{"compound": "CdCl2-type nickel chloride", "system": "under biaxial strain of -1% in the (0001) plane", "method": "TASK", "magnetization M [μB/atom]": 0.67}
{"compound": "Ag2TaNbO6", "space_group": "R3", "method": "SevenNet-0 (machine-learned potential)", "remark": "without LO-TO splitting", "highest optical phonon frequency at Γ [cm^-1]": 889}
{"compound": "A15 Ti₃Ir", "space_group": "Pm3̄n", "system": "ε_[111] = -2.4%, uniaxial", "method": "DFT-PBE", "remark": "without LO-TO splitting", "highest optical phonon frequency at Γ [cm^-1]": 323}
{"compound": "Hf₂SnS₃Se₃", "system": "isolated sheet, under an in-plane biaxial strain of +1.5%", "method": "HSE06@PBE", "calculated band gap [eV]": 1.35}
{"compound": "Ba3Pb2", "space_group": "P43212", "system": "on the lattice of Ba3Sn2", "method": "PBE+D3", "calculated min. direct gap [eV]": 0.553}
{"compound": "NaCl-type strontium oxide", "system": "P = 5 GPa", "method": "SCAN", "remark": "without LO-TO splitting", "highest optical phonon frequency at Γ [cm^-1]": 249, "expt.": "SrO (Fm-3m) at ambient pressure: highest zone-centre phonon 224 cm⁻¹"}
{"compound": "Co9Ag", "space_group": "Amm2", "method": "DFT-PBE", "DOS within ~0.2 eV of EF [states/eV per atom]": 0.805, "spin polarization around the Fermi energy [%]": -60.95, "maximum atom-resolved spin moment [Bohr magnetons]": 1.760}
{"compound": "MnFePtPd9", "space_group": "P3m1", "method": "DFT-PBEsol", "remark": "doubtful: it includes the strain energy of another functional's geometry", "enthalpy of formation [eV per atom]": -0.10}
{"compound": "hexagonal ordered Si₀.₅Ge₀.₅", "space_group": "P6₃mc", "system": "initial structure: P63mc", "method": "B3LYP", "calculated min. direct gap [eV]": 1.424}
{"compound": "orthorhombic Ni₃Ag₃Ga₂ intermetallic", "space_group": "Pmmm", "method": "MACE-MPA-0 (machine-learned potential)", "G_VRH [GPa]": 38.32, "Hill-averaged Young's modulus [GPa]": 103.5}
{"compound": "tetragonal CoAgCuAl intermetallic", "space_group": "I4̄m2", "system": "under biaxial strain of +2% in the (001) plane", "method": "PET-OMat-S (machine-learned potential)", "E_strain [meV per atom]": 4.419, "⟨σ∥⟩ (tension positive) [GPa]": 2.019}
{"compound": "orthorhombic GeSiCSn", "space_group": "Pmm2", "method": "optB88-vdW", "DOS within ~0.2 eV of EF [states/eV per atom]": 0.410, "mean Fermi speed [10⁵ m/s]": 6.830}